Computed values

## ordered Ba0.5Ca0.5ZrO3 in P4/mmm
rigid-ion Morse (force field) results
lowest zone-center optical phonon frequency (negative if imaginary): -84.53 cm^-1

## TaSiGe2 in R3m
PET-MAD-S 1.6 (machine-learned potential) results
lowest zone-center optical phonon frequency (negative if imaginary): 26.03 cm^-1

## CoAg3 intermetallic in Cmmm
SevenNet-0 (machine-learned potential) results
lowest zone-center optical phonon frequency (negative if imaginary): -46.24 cm^-1

## ordered W0.5Mo0.5SSe in P-6m2
PBEsol+D3(BJ)-ATM results
lowest zone-center optical phonon frequency (negative if imaginary): 36.02 cm^-1

## CsZn2Al2 in I4/mmm
PET-OMat-S (machine-learned potential) results
lowest zone-center optical phonon frequency (negative if imaginary): 35.32 cm^-1

## ordered AlP0.25As0.25Sb0.5 in Cm, +2% biaxial strain in the (100) plane
PBE+D3(BJ) results
lowest zone-center optical phonon frequency (negative if imaginary): 60.74 cm^-1

## NaCl-type NaBr, -1.2% biaxial strain in the (001) plane
PBEsol results
lowest zone-center optical phonon frequency (negative if imaginary): 128.7 cm^-1
average high-frequency dielectric constant: 2.959
direction-averaged n(0): 1.720
Δn (ne − no): 0.000
measured: unstrained NaBr (NaCl type, Fm-3m): electronic permittivity 2.62, refractive index 1.641 (at 589 nm, 291 K)

## Ge5C3 in P-43m
BLYP results
lowest zone-center optical phonon frequency (negative if imaginary): 147.3 cm^-1

## beta-Si3N4 in P63/m, at 6 GPa
PBEsol results
lowest zone-center optical phonon frequency (negative if imaginary): 169.0 cm^-1
average high-frequency dielectric constant: 4.275
measured: Si3N4 (P63/m) at ambient pressure: electronic permittivity 4

## nickel magnesium titanium oxide (NiMgTi2O6) in R3
CHGNet 0.3.0 (machine-learned potential) results
lowest zone-center optical phonon frequency (negative if imaginary): 168.2 cm^-1

## sodium iron arsenide (NaFeAs) in P4/nmm, -1% uniaxial strain along [001]
PBE results
remark: doubtful
lowest zone-center optical phonon frequency (negative if imaginary): 139.6 cm^-1

## YScGaN3 in P3m1, -1% biaxial strain in the (0001) plane
PBE results
lowest zone-center optical phonon frequency (negative if imaginary): 88.81 cm^-1
average high-frequency dielectric constant: 9.686

## tin platinum sulfide (Sn3PtS8) in R-3m, +0.8% biaxial strain in the (0001) plane
PBEsol results
lowest zone-center optical phonon frequency (negative if imaginary): 65.24 cm^-1

## cesium lithium indium iodide (Cs2LiInI6) in P4/mmm
MACE-MPA-0 (machine-learned potential) results
remark: doubtful: it relaxed to a cell whose proportions differ from the given one's by over 8%
lowest zone-center optical phonon frequency (negative if imaginary): -29.75 cm^-1

## GaRbOSe in Pmm2
MACE-MPA-0 (machine-learned potential) results
lowest zone-center optical phonon frequency (negative if imaginary): 44.46 cm^-1

## D03 SnNi3
PET-OMat-S (machine-learned potential) results
lowest zone-center optical phonon frequency (negative if imaginary): 160.6 cm^-1

## ordered Sn0.25Ge0.375Si0.375 in P3m1
PBEsol results
lowest zone-center optical phonon frequency (negative if imaginary): 41.28 cm^-1

## SiPCl in Ima2
PBE+D3(BJ) results
lowest zone-center optical phonon frequency (negative if imaginary): 68.85 cm^-1
average high-frequency dielectric constant: 5.525
direction-averaged n(0): 2.351

## zinc-blende ZnS in F-43m, +3.6% shear strain between [001] and [110]
PBEsol results
lowest zone-center optical phonon frequency (negative if imaginary): 275.2 cm^-1
average high-frequency dielectric constant: 6.108
direction-averaged n(0): 2.471
measured: unstrained ZnS (F-43m): electronic permittivity 5.13, refractive index 2.26 (infrared ATR material)

## NbAl5 in P-3m1
PBEsol results
lowest zone-center optical phonon frequency (negative if imaginary): 24.90 cm^-1

## Pb2Mn2PAs in Pmm2
MACE-MPA-0 (machine-learned potential) results
remark: doubtful: it relaxed to a cell whose proportions differ from the given one's by over 8%
lowest zone-center optical phonon frequency (negative if imaginary): 30.95 cm^-1

## ordered Mg0.5Hg0.5S in R3m, -1.5% biaxial strain in the (0001) plane
PBEsol results
lowest zone-center optical phonon frequency (negative if imaginary): 41.60 cm^-1

## Sc2BAl3N6 in Cm
PBEsol results
lowest zone-center optical phonon frequency (negative if imaginary): 151.1 cm^-1
average high-frequency dielectric constant: 6.086
direction-averaged n(0): 2.467

## strontium nitride (SrN2) in I4/mmm, on the lattice of CaN2
PBEsol results
lowest zone-center optical phonon frequency (negative if imaginary): 339.7 cm^-1

## rock-salt HfC in Fm-3m, -0.5% biaxial strain in the (001) plane
PBE results
lowest zone-center optical phonon frequency (negative if imaginary): 418.2 cm^-1

## cinnabar-type HgTe, -0.5% biaxial strain in the (0001) plane
PBE results
lowest zone-center optical phonon frequency (negative if imaginary): 16.77 cm^-1

## ZrSi5N8 in R-3m
PBEsol results
lowest zone-center optical phonon frequency (negative if imaginary): 94.29 cm^-1
average high-frequency dielectric constant: 6.544
direction-averaged n(0): 2.558

## Cu2InAlS4 in P-3m1
PBE results
lowest zone-center optical phonon frequency (negative if imaginary): 17.77 cm^-1

## dhcp Pd
LDA results
lowest zone-center optical phonon frequency (negative if imaginary): 50.78 cm^-1

## TiAl intermetallic in P-6m2
EAM (force field) results
lowest zone-center optical phonon frequency (negative if imaginary): 87.20 cm^-1

## BiNaPI in R3m, on the lattice of AgBiPI
PET-OMat-S (machine-learned potential) results
lowest zone-center optical phonon frequency (negative if imaginary): 67.81 cm^-1

## cobalt nickel silicide (CoNiSi4) in P4/mmm, at 3 GPa
LDA results
lowest zone-center optical phonon frequency (negative if imaginary): 191.4 cm^-1